First-principles data

formula  symmetry  system  method  remark  result  observed
copper germanate  C2/m  -  MACE-MPA-0+D3(BJ) (machine-learned potential)  not the ground state  volume 11.9 Å³ per atom  CuGeO3 (Pmma): volume = 11.98 Å³/atom (diffraction)
Ta$_2$Mo(100) surface  C2/m  16.0 Å thick layer  N12  -  work function 3.64 eV  -
TaW2MoAs6  Cm  neutral Ta-on-W antisite (6-fold site), 30-atom cell  r2SCAN  -  density of states within about 0.4 eV of the Fermi level 0.395 states/eV per atom  -
HfTi$_4$MoN$_6$(100) surface  C2/m  4.5 Å thick layer  PBEsol  -  work function 3.59 eV  -
Sr$_2$FeAlO$_6$  P4/mmm  -  HISS  -  largest spin moment on one atom 3.252 μB  -
Ca$_3$SeC$_3$  P$\bar{6}$m2  -  HSE06  -  volume 19.0 Å³ per atom  -
wurtzite cadmium sulfide  -  molybdenum atom occupying a cadmium lattice site, substitution level 1/18  HSE06  doubtful  calculated widest gap near the Fermi level 1.247 eV; net spin moment of the cell 2 μB; largest spin moment on one atom 2.257 μB  undoped CdS (P63mc): band gap = 2.4 eV (bulk)
Ca$_2$Sr$_6$NiPd  Amm2  -  OFR2  -  density of states within about 0.4 eV of the Fermi level 0.731 states/eV per atom  -
BaZn$_2$  Imma  lanthanum atom occupying a barium lattice site, substitution level 1/8  PBEsol  -  substitution energy -0.30 eV  -
LiLa$_2$FeO$_6$  R$\bar{3}$  lutetium atom occupying a lanthanum lattice site, x_Lu = 25%  r2SCAN  not the ground state  net spin moment of the cell 6 μB; largest spin moment on one atom 2.465 μB  -
ScPdP(001) surface  Pnma  14.9 Å thick layer  TASK  -  work function 2.21 eV  -
Zr2TiC2  C2/m  (010) surface, 9.3 Å film  HSE06  -  work function 3.56 eV  -